Calculated properties

FeCoRuGe (R3m) | r2SCAN | near-Fermi-level density of states (DOS, window half-width ≈ 0.4 eV) 0.274 states/eV per atom | spin polarisation of the electronic states near the Fermi level 50.30 % | maximum local spin moment 3.161 μB
Ti5Ni3 (P4/mmm), +2.4% biaxial strain in the (001) plane | MEAM (force field) | volume per atom 14.4 A^3/atom
Sr3MgFe2O9 (P-3m1), -4.5% biaxial strain in the (0001) plane, other dimensions held | r2SCAN | directional harmonic mean hole mass ⟨1/m_h*⟩⁻¹ 1.149 m_e | maximum local spin moment 2.375 μB | E_strain 63.62 meV atom⁻¹ | average of the two in-plane principal stresses (tension taken as positive) -21.99 GPa
Ta3TiMn8Ga4 (Pm-3m), on the lattice of Ta3TiMn8Al4 | PBEsol | average nearest-neighbour interatomic distance 2.560 angstrom | mean Ga-site bond distance (CN = 8) 2.566 angstrom
SnGe4C7 (P3m1) | r2SCAN | volume per atom 11.7 A^3/atom
Bi2GaS4Cl (C2/m), at 1.5 GPa | HSE06 | calculated E_g 2.27 eV
Cd3Zn2Se2Te3 (R3m) | PBEsol | volume per atom 29.2 A^3/atom
Ag4TeF2 (I4/mmm) | HSE06+D3 | volume per atom 24.1 A^3/atom
Rh3B2 (Imma) | MACE-MPA-0 (machine-learned potential) | volume per atom 11.6 A^3/atom
C12Cl8AuN5O3 (C2) | SevenNet-l3i5+D3(BJ) (machine-learned potential) (remark: without LO-TO splitting) | highest phonon wavenumber at q = 0 (without LO–TO splitting) 2336 cm-1
LaMgHfAs3 (P21/m) | PBEsol | formation energy from the elements -0.97 eV atom⁻¹
TiAg2Al (Fm-3m) | PBEsol (remark: without LO-TO splitting) | highest phonon wavenumber at q = 0 (without LO–TO splitting) 232 cm-1
Ta5Sb (Cmmm) | SCAN | near-Fermi-level density of states (DOS, window half-width ≈ 0.2 eV) 0.663 states/eV per atom
AuAg2Sn2 (Pmma) | PET-OMat-S (machine-learned potential) | volume per atom 22.4 A^3/atom
ordered GeSe0.75Te0.25 (Pm), -1.6% uniaxial strain along [010] | HSE06 | calculated E_g (direct) 1.259 eV
normal spinel Mg2SnO4 (Fd-3m) | PBEsol | static dielectric constant ε_0 9.7; vs lab value: Mg2SnO4 (alloy, Fd-3m): static permittivity = 7.6 (microwave cavity)